First-principles data

We ran r²SCAN on ZrN [P63/mmc] (-1.5% biaxial strain in the (0001) plane) (remark: without LO-TO splitting) and found that its ω_max(Γ) is 623 cm⁻¹.

When Zn2SeTe [P3m1] (-1% biaxial strain in the (11-20) plane) is calculated with PBEsol (remark: without LO-TO splitting), the ω_max(Γ) is 220 cm⁻¹.

We ran PBEsol on α-vanadium pentoxide [Pmmn] and found that its average volume per atom is 12.5 Å³ per atom. In experiments on V2O5 (Pmmn), the volume is 12.91 Å³/atom (diffraction).

When a freestanding sheet of manganese(II) bromide is calculated with PBE, the ionization energy is 6.02 eV.

We ran PBEsol on Cd2Ge2SSeTe2 [Pm] and found that its DOS at E_F is 0.154 states/eV per atom.

We ran PBEsol on intermetallic IrAuRuAl [Pmmm] (at 9 GPa) and found that its electronic DOS in a window of about ±0.2 eV centered on the Fermi energy is 0.763 states/eV per atom and its average v_F is 4.149 10⁵ m/s.

When titanium tungsten nitride (TiWN) [Cm] is calculated with r²SCAN, the a-axis length is 5.121 Å, the cell length b is 8.888 Å, the c-axis lattice parameter is 4.778 Å, the volumetric mass density is 11.26 g/cc, the nearest-neighbor distance averaged over all atoms is 2.077 Å and the interaxial angle β in the conventional cell is 90.24 deg.

We ran PBE+D3(BJ)+SOC on intermetallic Ag7In3 [P3m1] (-2.25% biaxial strain in the (0001) plane, other dimensions held) and found that its electronic DOS in a window of about ±0.2 eV centered on the Fermi energy is 0.321 states/eV per atom.

We ran LDA on a freestanding sheet of bismuth selenide (+3% biaxial strain in its plane) and found that its ionization energy is 6.23 eV.

When SiGe [R-3m] is calculated with WC, the calculated direct band gap is 0.409 eV.

We ran B3LYP on lead sulfide [Fm-3m] (on the lattice of PbSe) and found that its calculated band gap is 1.83 eV. As measured, unstrained PbS (NaCl type, Fm-3m) has a band gap of 0.42 eV.

When rubidium aluminum hydride (RbAlH4) [I-4m2] is calculated with MACE-MPA-0 (machine-learned potential), the heat of formation is -0.23 eV/atom.

When MoReTe4 [P-6m2] (at 4 GPa) is calculated with rVV10, the average volume per atom is 24.6 Å³ per atom.

When rock-salt lithium hydride (+2% uniaxial strain along [111]) is calculated with LDA, the static dielectric constant κ is 14.5. When unstrained LiH (Fm-3m) is measured, the static permittivity is 12.9 (table mostly at 300 K).

We ran LDA on intermetallic Fe2CoNi [P4/mmm] (-0.5% biaxial strain in the (001) plane) and found that its average volume per atom is 10.0 Å³ per atom.

When Li3SeS2 [P4/mmm] (at 20 GPa) is calculated with PBE, the electronic DOS in a window of about ±0.2 eV centered on the Fermi energy is 0.232 states/eV per atom.

When Zn3In2S6 [P3m1] (+3.6% biaxial strain in the (0001) plane) is calculated with PBE+D3(BJ), the min. optical phonon freq. at Γ (imag. as negative) is 34.36 cm⁻¹.

We ran PBE0@PBE on a freestanding sheet of BiSbSe3 (+2.4% biaxial strain in its plane) and found that its electron affinity (EA) is 4.84 eV.

When gallium aluminum phosphide (Ga3Al4P7) [R3m] (R3m order with 43% unlike pairs) is calculated with r²SCAN, the a-axis length is 3.867 Å, the c-axis lattice parameter is 66.28 Å, the volumetric mass density is 3.099 g/cc and the nearest-neighbor distance averaged over all atoms is 2.367 Å.

When magnesium germanium nitride [P-6m2] is calculated with PET-OMat-S (machine-learned potential), the Voigt–Reuss–Hill shear modulus is 65.36 GPa, the polycrystalline Young's modulus (Hill) is 169.5 GPa, the single-crystal elastic constant C11 is 184.7 GPa, the single-crystal elastic constant C12 is 137.1 GPa, the single-crystal elastic constant C13 is 74.41 GPa and the single-crystal elastic constant C33 is 315.9 GPa.

When intermetallic MnPtNi6 [Fm-3m] (+1.2% biaxial strain in the (111) plane) is calculated with SevenNet-0 (machine-learned potential), the average volume per atom is 11.8 Å³ per atom.

When wolframite-type scandium niobate is calculated with PBEsol, the volumetric mass density is 4.844 g/cc, the nearest-neighbor distance averaged over all atoms is 1.940 Å, the a-axis length is 4.812 Å, the cell length b is 5.667 Å, the c-axis lattice parameter is 5.076 Å and the interaxial angle β in the conventional cell is 91.16 deg.

We ran r²SCAN on skutterudite iridium triphosphide and found that its Poisson's ratio (Hill) is 0.218, its longitudinal wave velocity of the polycrystalline aggregate is 6.969 km/s, its transverse wave speed c_T in a polycrystalline solid is 4.187 km/s and its elastic Debye temperature θ_D is 544.2 K.

When CaMg14Nb [P-6m2] (+1.6% biaxial strain in the (0001) plane) is calculated with PBE, the electronic DOS in a window of about ±0.4 eV centered on the Fermi energy is 0.613 states/eV per atom.

We ran PBE+D3(BJ) on tungsten molybdenum selenide (WMoSe4) [Pmmn] (+0.5% uniaxial strain along [010]) and found that its a-axis length is 3.278 Å, its cell length b is 12.82 Å, its c-axis lattice parameter is 5.679 Å, its volumetric mass density is 8.289 g/cc, its nearest-neighbor distance averaged over all atoms is 2.530 Å and its distance from molybdenum to the closest atom in its first coordination shell is 2.528 Å.

When boron antimonide [P63/mmc] is calculated with rev-vdW-DF2, the heat of formation is 0.88 eV/atom.

When SnPb3Te4 [R3m] is calculated with LDA, the calculated band gap is 0.00 eV.

We ran PBE on CuSc3S3Te2 [P-62m] and found that its average volume per atom is 33.1 Å³ per atom.

When indium gallium phosphide (In3GaP4) [P-43m] is calculated with PBEsol, the volumetric mass density is 4.651 g/cc, the nearest-neighbor distance averaged over all atoms is 2.444 Å, the a-axis length is 5.770 Å and the mean P-site bond distance (CN = 4) is 2.500 Å.

When strontium titanium niobium oxide (Sr2TiNbO6) [P4/mmm] (-3% biaxial strain in the (001) plane) is calculated with RPBE, the average volume per atom is 12.6 Å³ per atom.

We ran SevenNet-0 (machine-learned potential) on Li2PtC2 [P-3m1] and found that its average volume per atom is 14.3 Å³ per atom.

When AlBP2 [P-6m2] is calculated with PBEsol+D3(BJ), the electronic DOS in a window of about ±0.4 eV centered on the Fermi energy is 0.292 states/eV per atom.